DFT results

At the DFT (PBEsol) level, 2H-silicon carbide in P6₃mc (P = 2 GPa) (remark: without LO-TO splitting) shows a highest Γ-point phonon frequency of 837 cm⁻¹. When SiC (3-layer polytype, F-43m) at ambient pressure is measured, the highest zone-centre phonon is 795 cm⁻¹ (Raman).

According to DFT (PBE), alpha-molybdenum diboride (P = 20 GPa) (remark: without LO-TO splitting) has a highest Γ-point phonon frequency of 896 cm⁻¹.